Ti2VMoSi4 in Pmm2 by WC → density of states within about 0.2 eV of the Fermi level 0.575 states/eV per atom
Ru3Al5 in Pmm2 by DFT-PBEsol → density of states within about 0.2 eV of the Fermi level 0.844 states/eV per atom, shear modulus (Hill average) 70.53 GPa, Young's modulus (Hill average) 185.2 GPa, Poisson's ratio (Hill average) 0.313, longitudinal speed of sound in a polycrystal 6.339 km/s, transverse speed of sound in a polycrystal 3.308 km/s
In5Sn in Cmmm by SOGGA (remark: doubtful) → density of states within about 0.2 eV of the Fermi level 0.420 states/eV per atom
FeRh3Al2 in P4/mmm, -1.5% uniaxial strain along [100] by PBEsol+SOC → density of states within about 0.2 eV of the Fermi level 0.515 states/eV per atom, largest spin moment on one atom 3.118 μB, largest orbital moment on one atom, in size 0.065 μB
Hf2Ge in I4/mcm, +4.5% uniaxial strain along [100], other dimensions held by hybrid DFT (HSE06) (remark: doubtful) → density of states within about 0.2 eV of the Fermi level 0.322 states/eV per atom
FeAl in Imma, +1% biaxial strain in the (001) plane by hybrid DFT (HSE06) (remark: doubtful: it relaxed to a cell whose proportions differ from the given one's by over 8%) → density of states within about 0.2 eV of the Fermi level 0.301 states/eV per atom, spin polarisation near the Fermi level -47.18 %, largest spin moment on one atom 2.867 μB, energy relative to the unstrained cell 1.871 meV/atom, mean in-plane stress, positive in tension 2.022 GPa; vs experiment: unstrained FeAl (Pm-3m): ordered moment = 0 μB (for Fe)
In4AlPSb4 in R3m by MS-B86bl → density of states within about 0.2 eV of the Fermi level 0.036 states/eV per atom
Ti3TaSi2 in Cmmm by DFT-PBEsol → density of states within about 0.2 eV of the Fermi level 0.811 states/eV per atom, shear modulus (Hill average) 65.01 GPa, Young's modulus (Hill average) 171.4 GPa, Drude plasma energy (mean over directions) 3.398 eV, resistivity times mean free path, ρλ (mean over directions) 12.74 10⁻¹⁶ Ω m², Poisson's ratio (Hill average) 0.318
Sc3Ni2Zn in P4/mmm, -1.2% biaxial strain in the (100) plane by r²SCAN-L → density of states within about 0.2 eV of the Fermi level 0.639 states/eV per atom, energy relative to the unstrained cell 2.943 meV/atom, mean in-plane stress, positive in tension -1.933 GPa
TiTaB2 in Amm2 by vdW-DF-cx → density of states within about 0.2 eV of the Fermi level 0.388 states/eV per atom, mean Fermi velocity 4.579 10⁵ m/s
Zr2PdN in R-3m, on the lattice of Ti2PdN by TM → density of states within about 0.2 eV of the Fermi level 0.524 states/eV per atom, mean Fermi velocity 4.054 10⁵ m/s
face-centered cubic Pd by BLYP → density of states within about 0.2 eV of the Fermi level 2.497 states/eV per atom, mean Fermi velocity 2.538 10⁵ m/s, Drude plasma energy (mean over directions) 6.516 eV, resistivity times mean free path, ρλ (mean over directions) 4.872 10⁻¹⁶ Ω m²; vs experiment: plasma energy = 6.5 eV (crystalline, Drude range up to 0.16 eV, damping 0.16 eV, optical)
Mo6Sn2O in P-3m1 by DFT (LDA) → density of states within about 0.2 eV of the Fermi level 0.667 states/eV per atom
HfTaGa in Fmmm by DFT (r2SCAN) → density of states within about 0.2 eV of the Fermi level 0.327 states/eV per atom, Drude plasma energy (mean over directions) 3.172 eV, resistivity times mean free path, ρλ (mean over directions) 25.22 10⁻¹⁶ Ω m²
ZrNbC in P-62m, on the lattice of ZrWC by SCAN+rVV10 → density of states within about 0.2 eV of the Fermi level 0.751 states/eV per atom
Ca2La4CoNi3 in Cm, -2% biaxial strain in the (001) plane by hybrid DFT (HSE06) → density of states within about 0.2 eV of the Fermi level 0.661 states/eV per atom, energy relative to the unstrained cell 5.932 meV/atom, mean in-plane stress, positive in tension -1.765 GPa
La3YBi4 in Cmmm, +6.75% shear strain between [100] and [001] by DFT (r2SCAN) → density of states within about 0.2 eV of the Fermi level 0.091 states/eV per atom, energy relative to the unstrained cell 27.98 meV/atom, shear stress 3.757 GPa
Ga5N4As in I-4m2, on the lattice of Al5N4As by hybrid DFT (HSE06) → density of states within about 0.2 eV of the Fermi level 0.050 states/eV per atom
B19 TiAu, +1.5% biaxial strain in the (001) plane, other dimensions held by DFT (r2SCAN) (remark: doubtful: the average over energy may be far from the value at the Fermi level itself, and can even change the other way) → density of states within about 0.2 eV of the Fermi level 0.753 states/eV per atom
ordered W1.5Mo1.5Ru in P-4m2 by DFT-PBEsol → density of states within about 0.2 eV of the Fermi level 1.046 states/eV per atom
TaTiV2N4 in Pmm2 by r²SCAN+SOC → density of states within about 0.2 eV of the Fermi level 0.542 states/eV per atom
MoPt2 in Immm by DFT (LDA) → density of states within about 0.2 eV of the Fermi level 0.636 states/eV per atom, mean Fermi velocity 5.148 10⁵ m/s
Hf3ZnN in Pm-3m by MS1 → density of states within about 0.2 eV of the Fermi level 0.507 states/eV per atom
SrCo2Sn2 in I4/mmm by BEEF-vdW → density of states within about 0.2 eV of the Fermi level 0.846 states/eV per atom